AlZrMoS5 (space group R-3m) by r2SCAN+rVV10 (remark: the magnetic order is undecided) => net magnetic moment 0.02 μB/atom
NiLu2O5 (space group C2/m, monoclinic) by r2SCAN+U => density 8.91 g/cm³, energy above competing phases 336 meV/atom
orthorhombic niobium oxide phosphate (space group Pnma, orthorhombic) by r²SCAN => volume 14.6 Å³/atom; vs measured: volume = 14.25 Å³/atom (diffraction)
AlPa2C2 (space group Pnma, orthorhombic) by r²SCAN => formation energy -0.34 eV/atom